First-principles data

| compound | space group | case | experimental value | functional | remark | result |
|---|---|---|---|---|---|---|
| Mo2Co5Rh | Amm2 | +3% biaxial strain in the (010) plane, other dimensions held | - | GGA-PBEsol | - | electronic density of states near the Fermi level (within about 0.2 eV) 0.790 states/eV per atom; spin polarization around the Fermi energy -4.29 %; max. atomic spin moment ms 0.586 μ_B; E_strain 40.42 meV per atom; average in-plane stress (tensile positive) 17.40 GPa |
| Ru6In5Sn | Cmmm | -2% biaxial strain in the (001) plane | - | r2SCAN meta-GGA | - | maximum distance from Sn to its first-shell neighbors 2.731 Å; out-of-plane strain ε⊥ for the (001) orientation 2.241 % |
| BaPt3Si | P4/nmm | - | - | GGA-PBEsol | - | elastic stiffness c33 215.4 GPa; elastic stiffness c44 64.52 GPa; VRH Poisson's ratio 0.322; longitudinal sound velocity vl (polycrystalline) 4.009 km s⁻¹; vt (polycrystal) 2.056 km s⁻¹; θD from elastic constants 255.8 K |
| paraelectric barium aluminum oxide | - | +2.4% biaxial strain in the (0001) plane, other dimensions held | - | mBJ | doubtful | reciprocal of the direction-averaged inverse hole effective mass 3.284 mₑ |
| HfGeO4 (hafnium germanate) | I-4m2 | - | HfGeO4 (I41/a): volume = 10.34 Å³/atom (diffraction) | HSE06 hybrid DFT | - | average volume per atom 12 Å3/atom |
| Ta3Co | Cmmm | at 8 GPa | - | HSE06 hybrid DFT | - | electronic density of states near the Fermi level (within about 0.2 eV) 0.784 states/eV per atom; average vF 3.860 10⁵ m/s |
| Hf2VNi3 | R-3m | - | - | PET-OMat-S (machine-learned potential) | without LO-TO splitting | highest-frequency Γ mode without LO–TO splitting 319 1/cm |
| Hg3Sn3Se4Te2 | C2/m | - | - | HSE06 hybrid DFT | - | electronic density of states near the Fermi level (within about 0.4 eV) 0.208 states/eV per atom |